Computed values

[r2SCAN meta-GGA] Cd2SnGeP4 (I-4): average volume per atom = 24.0 A^3/atom
[r²SCAN+U] CaMn0.5Ti0.5O3 (Pnma), random alloy: average volume per atom = 10.7 A^3/atom
[r2SCAN meta-GGA] Ni3Si0.25Ga0.75 (Pm-3m, No. 221), random substitutional alloy: average volume per atom = 10.9 A^3/atom
[r²SCAN+U] Sr3Mn2O7 (I4/mmm, No. 139): average volume per atom = 12.1 A^3/atom
[r2SCAN meta-GGA] beta′-MoO3 (P21/c): average volume per atom = 13.4 A^3/atom; vs observed: volume 13.18 Å³/atom (diffraction)
[r²SCAN+rVV10] Bi2Te2Se0.267S0.733 (R-3m, No. 166), random substitutional alloy: average volume per atom = 32.2 A^3/atom
[r2SCAN meta-GGA] Mo1.5Cr0.5B (I4/mcm), random alloy (remark: The cell didn't keep the structure that is given, since the atoms of one kind of site moved 0.13 Å together, so its values are those of a distorted form): average volume per atom = 11.5 A^3/atom
[r²SCAN+rVV10] UCl2F (Cmcm): average volume per atom = 24.4 A^3/atom
[r2SCAN meta-GGA] Ag2In2GeS6 (Cc): average volume per atom = 23.6 A^3/atom
[r2SCAN meta-GGA] Ba2VAsO7 (P-1, No. 2), random substitutional alloy: average volume per atom = 16.5 A^3/atom
[r²SCAN+rVV10] Fr2LiGaAs2 (Ibam, No. 72): average volume per atom = 30.0 A^3/atom
[r2SCAN meta-GGA] Cu1−xRhx (x = 0.746) (Fm-3m, No. 225), random substitutional alloy: average volume per atom = 13.3 A^3/atom
[r²SCAN+rVV10] Li2IBr·2H2O (Pmm2, No. 25): average volume per atom = 13.8 A^3/atom
[r²SCAN+rVV10] BiSb3Te6 (R3m, No. 160): average volume per atom = 33.4 A^3/atom
[r²SCAN+rVV10] CdInICl2 (P2_1/m, No. 11): average volume per atom = 30.0 A^3/atom
[r²SCAN+rVV10] ThS2Br2 (C2/m, No. 12): average volume per atom = 31.2 A^3/atom